La4MoSbSe2 [P2/m] / AM05 / theoretical bandgap: 0.00 eV
Sr2FeMoO6 (strontium ferromolybdate) [P4/mmm] / HSE (remark: doubtful) / theoretical bandgap: 0.00 eV [experiment: Sr2FeMoO6 (double perovskite, P4/mmm): band gap 0 eV (metallic, no gap)]
Sb3AsSe3 [R-3m] / r2SCAN+D3(BJ) / theoretical bandgap: 0.00 eV
C22H14 (pentacene) [P-1], under an applied pressure of 0.5 GPa / HISS / theoretical bandgap: 1.26 eV [experiment: C22H14 (P-1) at ambient pressure: optical gap 1.78 eV (10 K, reflectance and transmission)]
Sn6Ge5Si [P3m1], (0001) in-plane biaxial strain of -0.8% / HSE / theoretical bandgap: 0.00 eV
CoPt2Zn [P4mm] / MVS / theoretical bandgap: 0.00 eV
ordered Na2Al0.5Ga0.5F5 [C2/m], shear strain of +5.4% between the [100] and [010] directions / r²SCAN / theoretical bandgap: 6.70 eV
Pt4NiCu3 [P4/mmm], +3% [100] uniaxial strain, lateral dimensions fixed / GGA-PBEsol / theoretical bandgap: 0.00 eV
WSe2 (tungsten diselenide) [P-6m2], under an applied pressure of 8 GPa / HSEsol / theoretical bandgap: 1.43 eV [experiment: WSe2 (P-6m2): optical gap 1.74 eV (film, 1 layer, 0 K, photoluminescence of the neutral exciton)]
WO3 (tungsten(VI) oxide) [P-421m], shear strain of +1.5% between the [110] and [001] directions / r²SCAN / theoretical bandgap: 1.53 eV [experiment: unstrained WO3 (monoclinic): band gap 2.6 eV (approximate value)]
La3Pd4Cu4 [Immm] / HSE / theoretical bandgap: 0.00 eV
Mo2As3 [C2/m], under uniaxial strain of -1% in the [001] direction / HSE / theoretical bandgap: 0.00 eV
ScCr5 [C2/m] / r²SCAN / theoretical bandgap: 0.00 eV
LaYbSe2S [Cmc21] / GGA-PBEsol (remark: doubtful: two programs disagree under PBEsol; 4f levels left out) / theoretical bandgap: 0.44 eV
ordered NbS0.5Se0.5Te [P3m1], ordered P3m1 structure with 0% unlike-atom pairs / HSE / theoretical bandgap: 0.00 eV
Zr3Pd4Si4 [Immm] / HSE12 / theoretical bandgap: 0.00 eV